Computed values

HSE06 hybrid DFT gives orthorhombic AlSc$_{3}$YN$_{5}$ (Imm2, #44) a calculated E$_{g}$^dir of 1.766 eV and an optical transition energy (median) of 6.463 eV. DFT (PBEsol) predicts that monoclinic Sn$_{2}$ZnO$_{5}$ (C2/c, #15) has a mean atomic volume of 13.8 A^3/atom. GW (G₀W₀@PBE) gives orthorhombic ordered Mg$_{0.75}$Zn$_{0.25}$O (Pmmm, #47) (+2% (100) biaxial strain) a calculated E$_{g}$^dir of 5.282 eV. DFT (PBEsol) predicts that tetragonal K$_{4}$Cd$_{4}$As$_{2}$BiSb (I4mm, #107) has a mean atomic volume of 29.4 A^3/atom. rSCAN predicts that orthorhombic Al$_{2}$Cu$_{3}$Y (Cmmm, #65) (remark: doubtful: it includes the strain energy of another functional's geometry) has a heat of formation of -0.45 eV atom⁻¹. PET-OMat-S (machine-learned potential) gives tetragonal Ru$_{2}$TaTiSi$_{4}$ (P4mm, #99) (remark: without LO-TO splitting) a maximum zone-center phonon frequency (no LO-TO splitting) of 373 cm-1. r²SCAN+D3(BJ) predicts that triclinic C$_{6}$H$_{16}$O$_{14}$ (P$\bar{1}$, #2) has a directionally averaged hole effective mass (harmonic mean) of 1.767 m_0. DFT (PBEsol) gives tetragonal Mg$_{2}$GaZr (I4/mmm, #139) a mean atomic volume of 20.0 A^3/atom. vdW-DF3-opt2 gives tetragonal Pt$_{5}$Mg$_{2}$P$_{2}$ (P4/mmm, #123) an average DOS within approximately ±0.2 eV of the Fermi level of 0.218 states/eV per atom. Experimentally, MnSi (P213) has a bulk modulus of 167 GPa (X-ray diffraction in a diamond anvil cell). DFT (PBEsol) gives cubic manganese monosilicide (MnSi) (Pm$\bar{3}$m, #221) an incompressibility of 248 GPa. r2SCAN meta-GGA predicts that Hf4Co2Cu (R-3m) (+1.2% uniaxial strain along [0001]) has a lattice parameter a of 4.413 Å, a c of 21.54 Å, a theoretical density of 12.28 g/cm3, an average nearest-neighbour interatomic distance of 2.651 Å, a minimum first-shell coordination distance d$_{min}$ of Co of 2.623 Å and a maximum first-shell Co–neighbour separation r$_{max}$ of 3.107 Å. optB88-vdW+U gives Fe3As2O8 (P-1) a total magnetic moment per atom of 0.92 μ_B/atom. DFT (PBEsol) gives orthorhombic GaAgPd$_{4}$ (Cmmm, #65) a mean atomic volume of 14.7 A^3/atom. Experiment gives unstrained NaFeF3 (Cmcm) a volume of 11.95 Å³/atom (300 K, diffraction). DFT (PBEsol) gives NaFeF3 (Cmcm) (+2% uniaxial strain along [010]) a mean atomic volume of 11.5 A^3/atom. r²SCAN+SOC gives trigonal VZr$_{3}$C$_{2}$P$_{2}$ (P$\bar{3}$m1, #164) (remark: doubtful: it includes the strain energy of another functional's geometry) a heat of formation of -1.10 eV atom⁻¹. PET-OMat-S (machine-learned potential) gives orthorhombic NiPtFe$_{3}$Mn (Pmm2, #25) a mean atomic volume of 11.7 A^3/atom.